DFT results

Crystal; Symmetry; Method; Mean atomic volume [Å3/atom]; measured
Li3SnSb3Te7; R3, #146; DFT-r2SCAN; 29.5; -
La3MgCl3; Pm-3m, #221; r2SCAN+rVV10; 31.4; -
Na2Ni3As3; P-6m2, #187; r2SCAN+rVV10; 18.0; -
LiSrH2Br; P4/nmm, #129; DFT-r2SCAN; 19.1; -
matlockite-type CaHBr; -; rev-vdW-DF2; 19.3; volume 19.62 Å³/atom (diffraction)
Na4Mg5Se5Cl4; Pmn21; DFT-r2SCAN; 26.2; -
LiAlCl4; I-4; DFT-r2SCAN; 26.8; LiAlCl4 (P21/c): volume 24.63 Å³/atom (diffraction)
Na2BaCu3P3; P-6m2, #187; r2SCAN+rVV10; 19.6; -
Sr7H12Br2; P-6; DFT-r2SCAN; 16.7; -
MgRh2Si2; I4/mmm, #139; DFT-PBE; 15.9; -
ThHf3O8; P-42m, #111; DFT-r2SCAN; 12.1; -
SrZnSnSe4; I222, #23; DFT-r2SCAN; 28.3; -